Relaxed structures from a DFT study of Rh on Cd's site in CdTe (F-43m)

They can include metastable forms and reference structures, such as a clean host or a free molecule. Learned potentials proposed many of the starting structures, and made any amorphous part.

A periodic cell (Cd26RhTe27, charge +1), relaxed in r2SCAN+rVV10:
54
Lattice="9.7754 0 -9.7754 0 9.7754 -9.7754 9.7754 9.7754 0" pbc="T T T"
Te 18.126 18.178 -18.126
Te 11.426 11.137 -17.888
Te 14.686 14.704 -17.949
Cd 9.801 6.631 -16.339
Cd 9.823 12.979 -16.274
Cd 16.318 13.09 -16.313
Cd 13.044 16.304 -16.285
Te 14.666 11.494 -14.659
Te 17.952 14.702 -14.681
Te 14.666 17.956 -14.661
Te 11.435 8.113 -14.608
Te 8.17 11.386 -14.627
Te 11.385 14.706 -14.635
Cd 6.512 6.526 -13.037
Cd 9.794 9.756 -12.994
Cd 6.531 13.056 -13.014
Cd 13.018 13.09 -13.003
Te 11.367 4.764 -11.37
Te 8.156 8.11 -11.393
Te 14.605 8.105 -11.434
Te 17.891 11.112 -11.444
Te 4.917 11.385 -11.378
Te 11.403 11.415 -11.402
Te 8.156 14.694 -11.397
Te 14.649 14.701 -11.366
Te 11.197 18.178 -11.202
Rh 9.772 0.258 -9.779
Cd 9.774 6.479 -9.774
Cd 16.347 6.631 -9.796
Cd 6.554 9.755 -9.755
Cd 12.997 9.752 -9.795
Cd 9.774 13.049 -9.776
Cd 16.301 12.957 -9.817
Cd 3.208 6.631 -9.747
Cd 3.263 12.971 -9.726
Te 8.18 4.763 -8.18
Te 11.393 8.107 -8.158
Te 14.629 11.382 -8.173
Te 11.392 14.691 -8.157
Te 4.937 8.116 -8.114
Te 8.147 11.414 -8.148
Cd 6.549 6.408 -6.557
Cd 9.757 9.754 -6.555
Cd 6.543 0.076 -6.538
Cd 13.022 13.058 -6.533
Cd 3.369 9.72 -6.4
Te 8.115 8.105 -4.95
Te 4.887 4.846 -4.888
Te 11.381 11.384 -4.925
Cd 6.396 9.695 -3.382
Cd 9.736 12.965 -3.261
Cd 3.235 0.075 -3.235
Cd 3.221 6.407 -3.223
Cd 9.756 6.632 -3.21

A periodic cell (Cd26RhTe27, charge +1, net moment 2 μB), relaxed in r2SCAN+rVV10:
54
Lattice="9.7754 0 -9.7754 0 9.7754 -9.7754 9.7754 9.7754 0" pbc="T T T"
Te 11.267 11.298 -18.053
Te 18.065 17.975 -18.055
Te 14.66 14.676 -17.919
Cd 12.999 9.823 -16.322
Cd 16.285 13.05 -16.287
Te 11.42 8.148 -14.669
Te 8.177 11.384 -14.661
Te 14.659 11.407 -14.666
Te 11.411 14.677 -14.665
Te 17.914 14.679 -14.664
Te 14.662 17.97 -14.663
Cd 9.779 3.277 -13.03
Cd 6.514 6.558 -13.034
Cd 9.798 9.763 -13.012
Cd 16.322 9.822 -13.007
Cd 6.513 13.014 -13.034
Cd 13.04 13.05 -13.037
Te 11.411 4.887 -11.414
Te 8.155 8.138 -11.395
Te 14.676 8.15 -11.417
Te 4.885 11.384 -11.373
Te 11.414 11.407 -11.411
Te 8.145 14.628 -11.406
Te 14.662 14.678 -11.407
Te 18.048 11.309 -11.285
Te 11.263 17.979 -11.267
Cd 6.528 3.274 -9.769
Cd 13.018 3.27 -9.774
Cd 9.777 6.506 -9.773
Cd 6.537 9.763 -9.753
Cd 13.016 9.76 -9.794
Cd 9.777 13.018 -9.773
Rh 9.766 19.514 -9.782
Cd 3.25 6.527 -9.737
Te 11.396 8.136 -8.154
Te 14.666 11.378 -8.176
Te 8.139 4.887 -8.136
Te 4.878 8.152 -8.13
Te 8.136 11.408 -8.136
Te 11.41 14.624 -8.141
Cd 6.567 0.041 -6.558
Cd 9.778 3.272 -6.524
Cd 0.04 6.521 -6.518
Cd 6.497 6.527 -6.494
Cd 13.041 6.555 -6.512
Cd 9.755 9.761 -6.536
Cd 13.045 13.009 -6.508
Te 4.888 4.851 -4.886
Te 8.132 8.148 -4.879
Te 11.374 11.381 -4.889
Cd 3.283 6.527 -3.274
Cd 9.745 6.522 -3.252
Cd 3.214 0.043 -3.212
Cd 6.529 6.525 -0.03

A periodic cell (Cd26RhTe27, charge +3), relaxed in r2SCAN+rVV10:
54
Lattice="9.7754 0 -9.7754 0 9.7754 -9.7754 9.7754 9.7754 0" pbc="T T T"
Te 11.169 11.202 -18.156
Te 18.017 18.064 -18.037
Te 14.64 14.63 -17.932
Te 11.381 8.153 -14.656
Te 14.646 11.405 -14.68
Te 11.395 14.631 -14.682
Te 17.908 14.64 -14.664
Te 14.652 17.881 -14.672
Te 8.149 11.378 -14.634
Cd 6.523 6.516 -13.023
Cd 9.775 9.772 -12.988
Cd 13.022 13.03 -13.035
Te 11.385 4.898 -11.404
Te 8.139 8.128 -11.412
Te 14.643 8.154 -11.399
Te 4.912 11.378 -11.399
Te 11.406 11.403 -11.412
Te 14.661 14.641 -11.411
Te 8.162 14.654 -11.388
Te 11.285 18.066 -11.31
Te 18.109 11.222 -11.217
Cd 9.773 6.556 -9.778
Cd 6.562 9.772 -9.777
Cd 12.985 9.769 -9.782
Cd 9.769 12.994 -9.783
Rh 9.747 19.428 -9.802
Cd 6.504 3.263 -9.71
Cd 3.264 6.516 -9.735
Te 8.148 4.898 -8.163
Te 4.891 8.156 -8.17
Te 14.63 11.379 -8.164
Te 11.37 14.655 -8.178
Te 11.403 8.13 -8.148
Te 8.138 11.404 -8.146
Cd 9.769 9.77 -6.566
Cd 6.475 0.068 -6.479
Cd 3.252 3.293 -6.532
Cd 9.694 3.252 -6.52
Cd 0.038 6.512 -6.502
Cd 6.492 6.521 -6.507
Cd 13.013 6.504 -6.536
Cd 3.235 9.736 -6.536
Cd 6.515 13.028 -6.531
Te 4.879 4.875 -4.896
Te 8.15 8.154 -4.909
Te 11.388 11.383 -4.926
Cd 3.291 0.071 -3.302
Cd 0.064 3.266 -3.278
Cd 6.512 3.295 -3.258
Cd 3.271 6.52 -3.278
Cd 9.722 6.508 -3.286
Cd 6.505 9.737 -3.271
Cd 3.249 3.251 -0.08
Cd 6.491 6.508 -0.05

A periodic cell (Cd26RhTe27, charge -1, net moment 2 μB), relaxed in r2SCAN+rVV10:
54
Lattice="9.7754 0 -9.7754 0 9.7754 -9.7754 9.7754 9.7754 0" pbc="T T T"
Cd 13.004 12.982 -19.475
Cd 16.362 16.366 -19.505
Te 18.071 18.073 -18.08
Te 11.395 11.265 -17.922
Te 14.669 14.686 -17.938
Cd 19.506 16.376 -16.359
Cd 16.363 19.516 -16.352
Cd 13.065 9.792 -16.257
Cd 9.848 12.986 -16.313
Cd 16.295 13.085 -16.288
Cd 13.046 16.311 -16.284
Te 11.419 8.111 -14.658
Te 8.155 11.392 -14.668
Te 14.663 11.444 -14.662
Te 11.393 14.688 -14.657
Te 17.942 14.687 -14.664
Te 14.666 17.951 -14.661
Cd 16.26 9.787 -13.069
Cd 6.51 6.53 -13.037
Cd 9.796 9.771 -13.045
Cd 6.528 13.025 -13.02
Cd 19.481 12.974 -12.998
Cd 13.039 13.085 -13.029
Cd 9.818 16.367 -12.971
Cd 12.965 19.514 -12.974
Te 11.389 4.821 -11.392
Te 8.151 8.143 -11.397
Te 14.661 8.11 -11.419
Te 17.934 11.241 -11.397
Te 4.872 11.394 -11.403
Te 11.416 11.403 -11.41
Te 8.148 14.666 -11.404
Te 14.661 14.685 -11.378
Te 11.243 18.071 -11.26
Rh 9.781 0.18 -9.772
Cd 9.777 6.498 -9.773
Cd 6.495 9.774 -9.762
Cd 13.058 9.773 -9.787
Cd 9.774 13.038 -9.774
Cd 16.333 12.97 -9.846
Cd 12.959 16.371 -9.819
Te 8.159 4.82 -8.16
Te 11.399 8.144 -8.153
Te 4.886 8.112 -8.135
Te 8.133 11.403 -8.139
Te 14.674 11.394 -8.147
Te 11.398 14.668 -8.148
Cd 6.534 6.477 -6.541
Cd 9.757 9.771 -6.501
Cd 13.025 13.033 -6.525
Te 4.889 4.858 -4.886
Te 8.129 8.11 -4.895
Te 11.396 11.394 -4.884
Cd 3.241 6.476 -3.235

A periodic cell (Cd26RhTe27, charge -3), relaxed in r2SCAN+rVV10:
54
Lattice="9.7754 0 -9.7754 0 9.7754 -9.7754 9.7754 9.7754 0" pbc="T T T"
Cd 12.943 12.952 -19.442
Cd 16.359 16.379 -19.42
Te 11.204 11.204 -18.155
Te 18.046 18.094 -18.052
Te 14.653 14.641 -17.947
Cd 12.938 9.943 -16.401
Cd 9.91 12.938 -16.411
Cd 19.422 16.382 -16.364
Cd 16.264 13.061 -16.259
Cd 13.031 16.261 -16.302
Cd 16.345 19.484 -16.349
Te 11.401 8.161 -14.724
Te 8.136 11.429 -14.698
Te 14.662 11.37 -14.672
Te 11.385 14.639 -14.691
Te 17.947 14.644 -14.654
Te 14.685 17.868 -14.685
Cd 9.779 9.797 -13.083
Cd 13.067 13.061 -13.074
Cd 13.023 6.596 -13.024
Cd 16.31 16.265 -13.03
Cd 9.914 16.376 -12.978
Cd 13.028 19.473 -13.021
Cd 16.392 9.942 -12.94
Cd 19.446 12.954 -12.94
Te 11.429 4.867 -11.429
Te 8.156 8.153 -11.401
Te 14.716 8.161 -11.401
Te 4.875 11.431 -11.436
Te 11.406 11.416 -11.411
Te 14.688 14.639 -11.398
Te 8.156 14.735 -11.403
Te 11.324 18.08 -11.32
Te 18.138 11.215 -11.211
Cd 16.402 12.945 -9.899
Cd 12.987 16.374 -9.91
Cd 9.782 6.471 -9.778
Cd 6.479 9.803 -9.779
Cd 13.078 9.798 -9.777
Cd 9.78 13.1 -9.776
Rh 9.795 19.444 -9.806
Te 4.846 8.158 -8.157
Te 11.401 8.152 -8.154
Te 11.406 14.736 -8.156
Te 8.136 4.857 -8.138
Te 8.149 11.416 -8.146
Te 14.686 11.432 -8.135
Cd 3.248 3.311 -6.537
Cd 6.546 6.587 -6.537
Cd 9.784 9.801 -6.472
Te 4.894 4.931 -4.891
Te 11.436 11.43 -4.87
Te 8.157 8.162 -4.841
Cd 6.548 3.307 -3.247

A periodic cell (Cd26RhTe27, charge -2, net moment 1 μB), relaxed in r2SCAN+rVV10:
54
Lattice="9.7754 0 -9.7754 0 9.7754 -9.7754 9.7754 9.7754 0" pbc="T T T"
Cd 12.965 12.993 -19.458
Cd 16.365 16.344 -19.477
Te 18.113 18.024 -18.107
Te 11.28 11.273 -18.047
Te 14.662 14.671 -17.934
Cd 12.979 9.88 -16.359
Cd 9.878 13 -16.367
Cd 19.485 16.343 -16.362
Cd 16.411 19.481 -16.405
Cd 16.274 13.062 -16.275
Cd 13.063 16.314 -16.283
Te 11.408 8.142 -14.704
Te 8.153 11.413 -14.706
Te 14.665 11.389 -14.677
Te 11.415 14.668 -14.684
Te 17.926 14.676 -14.668
Te 14.672 17.982 -14.674
Cd 9.79 9.794 -13.074
Cd 13.065 13.06 -13.065
Cd 16.285 16.32 -13.058
Cd 13.03 6.565 -13.023
Cd 16.352 9.879 -12.993
Cd 19.467 13.006 -12.977
Cd 9.864 16.333 -12.989
Cd 12.936 19.474 -12.934
Te 11.418 4.871 -11.417
Te 14.708 8.145 -11.406
Te 8.156 8.158 -11.408
Te 4.853 11.409 -11.41
Te 11.418 11.414 -11.419
Te 8.141 14.667 -11.426
Te 14.679 14.673 -11.416
Te 18.033 11.29 -11.309
Te 11.239 18.001 -11.243
Cd 16.366 13.004 -9.873
Cd 12.988 16.338 -9.857
Rh 9.784 0.051 -9.808
Cd 9.785 6.502 -9.781
Cd 6.493 9.796 -9.776
Cd 13.074 9.794 -9.788
Cd 9.784 13.075 -9.779
Te 4.859 8.145 -8.158
Te 11.41 8.157 -8.155
Te 14.708 11.411 -8.155
Te 8.147 4.871 -8.149
Te 8.147 11.411 -8.145
Te 11.43 14.664 -8.138
Cd 3.282 3.256 -6.51
Cd 6.543 6.568 -6.54
Cd 9.781 9.794 -6.488
Te 4.899 4.913 -4.894
Te 8.159 8.143 -4.859
Te 11.413 11.411 -4.856
Cd 6.516 3.255 -3.268

A periodic cell (Cd26RhTe27, charge +2, net moment 1 μB), relaxed in r2SCAN+rVV10:
54
Lattice="9.7754 0 -9.7754 0 9.7754 -9.7754 9.7754 9.7754 0" pbc="T T T"
Te 18.03 18.076 -18.058
Te 11.285 11.197 -18.037
Te 14.66 14.648 -17.937
Te 11.399 8.143 -14.652
Te 14.653 11.416 -14.67
Te 11.391 14.648 -14.664
Te 17.921 14.651 -14.677
Te 14.648 17.893 -14.676
Te 8.146 11.384 -14.644
Cd 9.774 9.767 -13.003
Cd 13.02 13.034 -13.029
Cd 16.291 16.283 -13.033
Te 11.382 4.853 -11.398
Te 8.135 8.12 -11.415
Te 14.635 8.139 -11.416
Te 4.902 11.382 -11.403
Te 11.398 11.399 -11.409
Te 8.152 14.667 -11.399
Te 14.649 14.653 -11.399
Te 18.019 11.189 -11.31
Te 11.262 18.077 -11.298
Cd 9.768 6.528 -9.781
Cd 6.546 9.767 -9.777
Cd 12.993 9.763 -9.787
Cd 9.765 13.013 -9.785
Cd 6.51 3.237 -9.748
Cd 3.243 6.55 -9.748
Te 8.152 4.854 -8.166
Te 4.893 8.144 -8.154
Te 11.396 8.121 -8.154
Te 8.14 11.399 -8.153
Te 14.631 11.382 -8.165
Te 11.377 14.665 -8.172
Cd 9.761 9.763 -6.557
Cd 6.487 0.062 -6.497
Cd 9.741 3.237 -6.517
Cd 3.25 3.291 -6.53
Cd 0.027 6.548 -6.523
Cd 6.504 6.498 -6.528
Cd 13.013 6.498 -6.538
Cd 3.272 9.751 -6.5
Cd 6.518 13.032 -6.531
Te 4.879 4.873 -4.896
Te 8.132 8.136 -4.919
Te 11.386 11.383 -4.925
Cd 3.274 0.063 -3.29
Cd 6.512 3.29 -3.259
Cd 3.251 6.497 -3.265
Cd 9.736 6.541 -3.272
Cd 6.481 9.74 -3.296
Cd 9.803 13.015 -3.271
Cd 3.252 3.235 -0.033
Cd 6.509 6.543 -0.039
Rh 9.762 9.759 -0.012

A periodic cell (Cd63RhTe64, charge +1, net moment 2 μB), relaxed in r2SCAN+rVV10:
128
Lattice="-13.0339 0 13.0339 0 13.0339 13.0339 -13.0339 13.0339 0" pbc="T T T"
Cd -6.52 6.52 0
Cd -9.802 9.792 0.035
Cd -3.189 0.021 3.196
Cd -12.997 9.785 3.243
Cd -9.76 6.493 3.273
Cd -3.267 6.523 3.267
Cd -6.522 9.777 3.266
Te -4.883 4.865 4.883
Te -8.142 8.132 4.892
Te -11.393 11.409 4.881
Te -14.632 14.645 4.879
Cd -13.034 6.52 6.514
Cd -6.516 6.501 6.518
Cd 0.001 6.519 6.519
Cd -16.285 9.788 6.515
Cd -9.765 9.775 6.517
Cd -3.267 9.776 6.519
Cd -13.016 13.018 6.535
Cd -16.286 16.28 6.512
Cd -9.773 16.295 6.521
Te -11.403 8.143 8.144
Te -4.889 8.133 8.145
Te -8.141 11.404 8.145
Te -11.398 14.659 8.149
Te -14.657 17.906 8.141
Te -8.15 4.864 8.151
Te -14.658 11.398 8.153
Te -17.919 14.647 8.15
Cd -9.842 0.023 9.84
Cd -13.04 3.257 9.796
Cd -16.296 6.534 9.775
Cd -9.767 6.522 9.768
Cd -3.27 6.497 9.765
Cd -19.555 9.788 9.785
Cd -13.03 9.774 9.781
Cd -6.511 9.777 9.769
Cd -0.034 9.785 9.792
Cd -16.285 13.029 9.784
Cd -9.776 13.028 9.777
Cd -19.559 16.278 9.784
Cd -13.033 16.283 9.779
Cd -6.521 16.295 9.774
Cd -9.782 19.552 9.784
Te -11.41 4.886 11.408
Te -14.662 8.143 11.406
Te -8.141 8.144 11.404
Te -17.916 11.398 11.411
Te -11.404 11.4 11.405
Te -4.873 11.41 11.396
Te -21.195 14.643 11.436
Te -14.66 14.655 11.408
Te -8.146 14.658 11.4
Te -17.927 17.905 11.41
Te -11.403 17.909 11.405
Te -14.663 21.149 11.404
Cd -16.262 3.251 13.031
Cd -9.808 3.251 13.039
Cd -13.035 6.527 13.034
Cd -6.515 6.519 13.035
Cd -16.287 9.774 13.039
Cd -9.78 9.774 13.03
Cd -3.233 9.789 13.001
Cd -13.034 13.03 13.034
Cd -6.532 13.018 13.016
Cd -16.289 16.283 13.035
Cd -9.778 16.283 13.034
Cd -13.032 19.527 13.036
Rh -13.038 26.052 13.033
Cd -19.536 13.019 13.052
Te -24.57 14.551 14.542
Te -14.501 24.502 14.51
Te -4.87 14.641 14.633
Te -14.658 4.887 14.66
Te -17.926 8.145 14.665
Te -11.406 8.142 14.662
Te -21.193 11.412 14.674
Te -14.662 11.4 14.664
Te -8.151 11.398 14.658
Te -17.92 14.658 14.669
Te -11.407 14.654 14.661
Te -21.202 17.905 14.666
Te -14.663 17.909 14.664
Te -8.138 17.902 14.659
Te -11.4 21.148 14.668
Te -17.896 21.203 14.658
Cd -13.03 3.253 16.268
Cd -9.774 6.535 16.294
Cd -13.038 9.773 16.287
Cd -6.513 9.789 16.285
Cd -16.291 13.028 16.291
Cd -9.782 13.029 16.285
Cd -22.852 13.067 16.255
Cd -19.549 16.294 16.293
Cd -13.034 16.283 16.29
Cd -6.507 16.275 16.285
Cd -16.285 19.55 16.285
Te -14.664 8.144 17.926
Te -17.925 11.404 17.924
Te -11.409 11.398 17.916
Te -8.147 14.647 17.919
Te -21.202 14.664 17.901
Te -14.669 14.659 17.92
Te -24.434 17.905 17.902
Te -17.925 17.931 17.919
Te -11.409 17.903 17.928
Te -21.174 21.196 17.927
Te -14.659 21.201 17.897
Te -17.876 24.453 17.878
Cd -19.552 13.047 19.549
Cd -13.052 13.019 19.534
Cd -16.297 16.295 19.544
Cd -9.782 9.789 19.554
Cd -9.781 16.278 19.558
Cd -19.551 19.561 19.551
Cd -19.55 26.06 19.552
Te -14.673 11.409 21.189
Te -11.435 14.645 21.191
Te -17.903 14.664 21.199
Te -21.181 17.932 21.181
Te -14.671 17.907 21.196
Te -24.442 21.201 21.204
Te -17.927 21.196 21.176
Te -21.225 24.453 21.226
Cd -16.255 13.066 22.842
Te -17.901 17.904 24.438
Te -21.208 21.205 24.446
Te -14.537 14.55 24.556
Te -24.603 24.504 24.591

A periodic cell (Cd63RhTe64, charge +1, net moment 2 μB), relaxed in r2SCAN+rVV10:
128
Lattice="-13.0339 0 13.0339 0 13.0339 13.0339 -13.0339 13.0339 0" pbc="T T T"
Cd -3.207 0.012 3.214
Cd -12.999 9.788 3.232
Cd -0.014 3.26 3.252
Cd -9.758 6.487 3.27
Cd -3.27 6.522 3.267
Cd -6.523 9.77 3.262
Te -4.885 4.875 4.885
Te -8.144 8.136 4.891
Te -11.4 11.409 4.887
Te -14.651 14.656 4.889
Cd -6.514 6.494 6.516
Cd -16.293 9.786 6.51
Cd -9.765 9.765 6.519
Cd -3.266 9.767 6.515
Cd -13.03 13.027 6.532
Cd -6.517 13.035 6.516
Cd -16.295 16.276 6.515
Cd -9.775 16.297 6.521
Cd -13.033 19.548 6.522
Te -11.407 8.142 8.144
Te -4.889 8.135 8.144
Te -14.662 11.4 8.149
Te -8.142 11.405 8.147
Te -17.925 14.65 8.148
Te -11.398 14.663 8.146
Te -14.661 17.908 8.142
Te -8.15 4.873 8.15
Cd -13.029 3.241 9.796
Cd -9.766 6.516 9.769
Cd -19.563 9.784 9.778
Cd -13.033 9.77 9.778
Cd -6.51 9.767 9.77
Cd -0.016 9.775 9.787
Cd -16.291 13.028 9.779
Cd -9.777 13.028 9.779
Cd -19.559 16.269 9.777
Cd -13.034 16.282 9.778
Cd -6.519 16.296 9.777
Cd -16.304 19.522 9.764
Cd -9.779 19.554 9.781
Te -11.413 4.892 11.409
Te -14.669 8.145 11.402
Te -8.14 8.145 11.407
Te -17.921 11.4 11.406
Te -11.404 11.398 11.404
Te -4.878 11.411 11.405
Te -21.197 14.647 11.423
Te -14.661 14.655 11.405
Te -8.144 14.662 11.399
Te -17.93 17.906 11.409
Te -11.399 17.913 11.401
Te -14.661 21.157 11.402
Rh -13.019 0.004 13.021
Cd -9.811 3.234 13.03
Cd -16.273 3.253 13.043
Cd -13.037 6.529 13.039
Cd -16.294 9.771 13.038
Cd -9.776 9.772 13.033
Cd -3.217 9.797 13.007
Cd -19.54 13.023 13.04
Cd -13.034 13.023 13.035
Cd -6.528 13.027 13.031
Cd -16.29 16.278 13.033
Cd -9.776 16.282 13.035
Cd -19.544 19.548 13.035
Cd -13.032 19.524 13.034
Cd -6.522 19.549 13.033
Cd -9.8 22.815 13.047
Te -14.514 24.568 14.535
Te -24.595 14.563 14.566
Te -4.881 14.653 14.65
Te -14.666 4.902 14.667
Te -17.93 8.148 14.663
Te -11.4 8.147 14.667
Te -21.193 11.409 14.661
Te -14.664 11.398 14.664
Te -8.145 11.399 14.663
Te -17.924 14.662 14.669
Te -11.404 14.654 14.661
Te -21.201 17.907 14.659
Te -14.666 17.912 14.666
Te -8.137 17.906 14.662
Te -17.892 21.209 14.651
Te -11.4 21.154 14.664
Cd -9.77 6.527 16.299
Cd -13.036 9.771 16.293
Cd -6.506 9.784 16.293
Cd -22.843 13.038 16.259
Cd -16.291 13.026 16.289
Cd -9.776 13.028 16.291
Cd -19.549 16.294 16.292
Cd -13.033 16.278 16.29
Cd -6.508 16.271 16.293
Cd -16.286 19.552 16.285
Te -14.662 8.145 17.926
Te -17.927 11.406 17.922
Te -11.403 11.399 17.92
Te -21.2 14.662 17.902
Te -14.67 14.661 17.922
Te -8.144 14.651 17.923
Te -24.436 17.918 17.911
Te -17.922 17.933 17.921
Te -11.407 17.907 17.928
Te -21.175 21.195 17.923
Te -14.655 21.206 17.896
Te -17.888 24.458 17.889
Cd -13.04 13.021 19.536
Cd -16.294 16.293 19.546
Cd -13.033 19.548 19.544
Cd -9.773 16.271 19.556
Cd -19.552 19.56 19.553
Cd -22.809 22.817 19.562
Cd -19.549 26.051 19.55
Te -14.666 11.406 21.185
Te -11.422 14.648 21.189
Te -17.903 14.662 21.198
Te -21.178 17.93 21.18
Te -14.663 17.912 21.195
Te -24.442 21.192 21.192
Te -17.925 21.195 21.177
Te -21.207 24.456 21.207
Cd -16.256 13.038 22.838
Cd -16.301 19.56 22.807
Cd -9.823 13.031 22.852
Te -17.91 17.914 24.441
Te -21.196 21.196 24.446
Te -14.552 14.564 24.58
Te -24.567 24.515 24.553

A periodic cell (Cd63RhTe64, charge -1, net moment 2 μB), relaxed in r2SCAN+rVV10:
128
Lattice="-13.0339 0 13.0339 0 13.0339 13.0339 -13.0339 13.0339 0" pbc="T T T"
Cd -3.234 6.467 3.231
Cd -6.514 9.757 3.248
Cd -9.728 13.028 3.309
Te -4.885 4.875 4.885
Te -8.148 8.134 4.886
Te -11.399 11.38 4.893
Te -14.658 14.655 4.874
Cd -6.519 6.502 6.515
Cd -9.783 9.755 6.523
Cd -3.254 9.754 6.508
Cd -13.026 13.029 6.497
Cd -6.518 13.02 6.516
Cd -16.282 16.277 6.508
Te -8.151 4.875 8.147
Te -4.889 8.131 8.145
Te -14.656 11.403 8.145
Te -8.149 11.39 8.148
Te -17.923 14.657 8.147
Te -11.403 14.659 8.146
Te -14.662 17.918 8.145
Te -11.405 8.121 8.158
Cd -3.311 13.027 9.722
Cd -9.802 6.468 9.801
Cd -13.036 9.764 9.774
Cd -6.522 9.755 9.782
Cd -16.294 13.025 9.774
Cd -9.772 13.031 9.775
Cd -19.562 16.278 9.786
Cd -13.031 16.292 9.775
Cd -16.28 19.556 9.787
Te -11.421 4.821 11.419
Te -14.659 8.131 11.409
Te -8.159 8.121 11.404
Te -17.927 11.403 11.411
Te -11.404 11.395 11.404
Te -4.891 11.38 11.397
Te -21.199 14.657 11.405
Te -14.664 14.658 11.405
Te -8.143 14.66 11.406
Te -17.924 17.919 11.403
Te -11.41 17.929 11.407
Te -14.664 21.201 11.402
Rh -13.034 0.243 13.033
Cd -13.035 6.477 13.034
Cd -16.296 9.765 13.031
Cd -9.773 9.764 13.037
Cd -19.576 13.032 13.038
Cd -13.034 13.027 13.034
Cd -6.493 13.029 13.027
Cd -16.295 16.293 13.036
Cd -9.777 16.293 13.028
Cd -19.537 19.56 13.048
Cd -13.035 19.58 13.033
Cd -22.848 16.222 13.104
Cd -16.207 22.899 13.078
Te -14.49 24.616 14.485
Te -14.648 4.82 14.648
Te -17.891 21.218 14.642
Te -17.911 8.121 14.662
Te -11.409 8.129 14.658
Te -21.179 11.382 14.668
Te -14.664 11.395 14.663
Te -8.143 11.403 14.656
Te -24.424 14.521 14.68
Te -17.926 14.66 14.662
Te -11.405 14.659 14.662
Te -4.872 14.655 14.661
Te -21.183 17.92 14.659
Te -14.662 17.929 14.657
Te -8.148 17.919 14.66
Te -11.406 21.201 14.663
Cd -13.081 22.903 16.206
Cd -16.207 26.019 16.21
Cd -13.032 9.763 16.293
Cd -16.297 13.03 16.293
Cd -9.775 13.025 16.292
Cd -25.998 16.223 16.257
Cd -19.544 16.308 16.292
Cd -13.04 16.293 16.289
Cd -6.509 16.279 16.278
Cd -22.803 19.548 16.299
Cd -16.284 19.579 16.284
Cd -9.79 19.558 16.277
Cd -19.533 22.817 16.291
Te -14.664 8.12 17.907
Te -17.921 11.389 17.918
Te -11.412 11.402 17.923
Te -21.153 14.688 17.949
Te -14.665 14.659 17.921
Te -8.148 14.658 17.918
Te -24.442 17.92 17.92
Te -17.914 17.946 17.915
Te -11.409 17.92 17.918
Te -21.179 21.194 17.921
Te -14.642 21.217 17.891
Te -17.893 24.463 17.896
Cd -16.291 16.307 19.543
Cd -13.049 19.56 19.537
Cd -16.29 22.815 19.536
Cd -19.552 26.056 19.549
Cd -13.043 13.028 19.569
Cd -22.809 16.307 19.559
Cd -9.79 16.279 19.556
Cd -26.055 19.56 19.564
Cd -19.55 19.563 19.552
Cd -22.811 22.815 19.565
Te -17.951 14.69 21.15
Te -14.672 11.38 21.173
Te -11.41 14.654 21.192
Te -21.187 17.946 21.189
Te -14.658 17.919 21.183
Te -24.459 21.217 21.209
Te -17.921 21.194 21.181
Te -21.207 24.461 21.205
Cd -13.102 16.22 22.847
Cd -19.557 16.307 22.811
Cd -16.298 19.547 22.804
Cd -22.819 19.579 22.817
Cd -19.569 22.815 22.811
Cd -26.025 22.901 22.89
Cd -22.895 26.018 22.889
Te -14.68 14.515 24.418
Te -17.917 17.918 24.445
Te -21.212 21.217 24.46
Te -24.618 24.616 24.609
Cd -16.251 16.217 25.999
Cd -22.899 22.901 26.02
Cd -19.565 19.559 26.052
